First-principles data

In experiments on GeHfO4 (I41/a), the bulk modulus is 242 GPa (high-pressure angle-dispersive powder X-ray diffraction). We ran SevenNet-l3i5+D3(BJ) (machine-learned potential) on GeHfO$_4$ (space group Cmmm, no. 65) and found that its B$_0$ is 219 GPa.